Computed values

Compound & Space group & measured & Method & Volume [Å³/atom] \\
\hline
CoSe2 & Pbcn & CoSe2 (Pa-3): volume 16.76 Å³/atom (diffraction) & DFT-r2SCAN & 17.4 \\
orthorhombic MnWSb$_7$(BF$_4$)$_7$F$_{36}$ & Cmm2 & - & r²SCAN+rVV10 & 12.8 \\
rhombohedral KZr$_4$N$_5$ & R$\bar{3}$m & - & DFT-r2SCAN & 13.3 \\
orthorhombic Sc$_3$SbTe & Pnma & - & DFT-PBEsol & 23.3 \\
cubic NiRuAl$_2$ & Fm$\bar{3}$m & - & DFT-r2SCAN & 12.5 \\
Hf13Ge2N12 & R-3m & - & DFT-r2SCAN & 12.4 \\
tetragonal Sc$_3$In(AsO$_4$)$_4$ & P$\bar{4}$m2 & - & DFT-r2SCAN & 11.7 \\
rhombohedral Ca$_2$LaCu$_4$ & R$\bar{3}$m & - & r²SCAN+rVV10 & 23.8 \\
tetragonal Fe$_5$Al$_8$ & I4/m & - & DFT-r2SCAN & 13.3 \\
orthorhombic NiP$_2$ & Pbca & NiP2 (C2/c): volume 14.59 Å³/atom (diffraction) & DFT-r2SCAN & 13.6 \\
tetragonal Ba$_4$GeSiAs$_8$ & I$\bar{4}$ & - & r²SCAN+rVV10 & 29.0 \\
ZrSiO4 & Ia-3d & ZrSiO4 (I41/amd): volume 10.90 Å³/atom (diffraction) & DFT-PBEsol & 10.7 \\
cubic Ca$_3$MgSe$_4$ & Pm$\bar{3}$m & - & r²SCAN+rVV10 & 24.6 \\
tetragonal W$_3$ReSi$_8$ & P4/mmm & - & DFT-r2SCAN & 13.3 \\
trigonal Pt$_2$Be & P$\bar{3}$m1 & - & r²SCAN+rVV10 & 13.0 \\
hexagonal La$_3$O & P6$_3$/mcm & - & DFT-r2SCAN & 29.3 \\
rhombohedral La$_2$Y$_2$NiBi$_3$S & R3m & - & r²SCAN+rVV10 & 27.9 \\
Ba2MnPd2 & P-3m1 & - & r²SCAN+rVV10 & 32.5 \\
orthorhombic TiTaNbC$_3$ & Imm2 & - & DFT-r2SCAN & 10.8 \\
tetragonal LaNiRhGa$_2$ & P4/nmm & - & DFT-r2SCAN & 17.9 \\
rhombohedral Rb$_3$CaIO$_6$ & R$\bar{3}$c & - & DFT-r2SCAN & 18.3 \\
trigonal Mg$_9$W$_{12}$(OH)$_2$S$_{24}$I$_4$Cl$_{12}$ & P3 & - & DFT-r2SCAN & 23.3 \\
orthorhombic Zr$_3$Co$_4$Ge$_4$ & Immm & - & DFT-r2SCAN & 15.0 \\
trigonal Sr$_2$Ni$_2$Zn & P$\bar{3}$m1 & - & r²SCAN+rVV10 & 26.1 \\
cubic Ac$_3$SbTe$_3$ & P2$_1$3 & - & r²SCAN+rVV10 & 35.4 \\
orthorhombic PbLaS & Pmmn & - & r²SCAN+rVV10 & 27.9 \\
cubic LaCu$_3$Al$_2$Ta$_2$O$_{12}$ & Pn$\bar{3}$ & - & DFT-r2SCAN & 10.3 \\
rhombohedral Ga$_{16}$Al$_{15}$Si$_2$As$_{31}$ & R3m & - & r²SCANh & 22.7 \\
tetragonal Mn$_5$CuSb$_3$ & P4/nmm & - & DFT-r2SCAN & 18.6 \\
orthorhombic KZr$_8$Ga$_2$Si$_4$As$_2$ & Cmmm & - & DFT-r2SCAN & 19.9 \\
monoclinic YHf$_7$S$_{12}$ & C2/m & - & DFT-r2SCAN & 20.6 \\
tetragonal ZrNi$_4$As$_2$ & P4$_2$/mnm & - & DFT-r2SCAN & 13.2 \\